At the r2SCAN+rVV10 level, phase II CsNO3 shows a mean atomic volume of 17 Å³ per atom. Experimentally, it has a volume of 18.00 Å³/atom (diffraction).

At the r2SCAN+rVV10 level, layered LiVO2 (space group R-3m) shows a ΔE_f of -2.6 eV atom⁻¹.

According to r2SCAN+D3, LiBaB9O15 (space group R-3c) has a mean atomic volume of 11 Å³ per atom. Measurements on it find a volume of 11.43 Å³/atom (diffraction).

At the G₀W₀@r2SCAN level, B2 CsBr (r2SCAN+rVV10 optimized structure) shows a calculated smallest valence-to-conduction band separation at the same k-point of 7.39 eV. As measured, it has a band gap of 7.3 eV.